Computed values

r²SCAN+rVV10 gives MoTe2 (R-3m) a total magnetic moment per atom of 0.00 Bohr magnetons per atom. r2SCAN predicts that ZrOF (No. 123) has a total magnetic moment per atom of 0.00 Bohr magnetons per atom. r²SCAN+rVV10 predicts that CaBi2Te4 (No. 62) has a total magnetic moment per atom of 0.00 Bohr magnetons per atom. r2SCAN gives Rb3Cu3Co2S6 (No. 5) a total magnetic moment per atom of 0.00 Bohr magnetons per atom. r2SCAN gives Zr2TlGe2Te2 (I4/mmm) a total magnetic moment per atom of 0.03 Bohr magnetons per atom. HSE06 gives Li2CuN (P6/mmm) a total magnetic moment per atom of 0.00 Bohr magnetons per atom. r²SCAN+rVV10 predicts that Sr4Ag2C6Se5 (No. 155) has a total magnetic moment per atom of 0.00 Bohr magnetons per atom. r2SCAN predicts that Cs2ZnMnF6 (Fm-3m) has a total magnetic moment per atom of 0.00 Bohr magnetons per atom. r²SCAN+rVV10 gives CuHg2InTe4 (No. 121) a total magnetic moment per atom of 0.00 Bohr magnetons per atom. r2SCAN gives M'-ytterbium tantalate (remark: the magnetic order is undecided) a total magnetic moment per atom of 0.17 Bohr magnetons per atom. As measured, it has a saturation moment per atom of 0.249 μB (M' monoclinic, powder, isothermal magnetization up to 14 T). r2SCAN predicts that L10-ordered MnGa has a total magnetic moment per atom of 0.00 Bohr magnetons per atom. r2SCAN gives USi2B2 (No. 12) a total magnetic moment per atom of 0.00 Bohr magnetons per atom.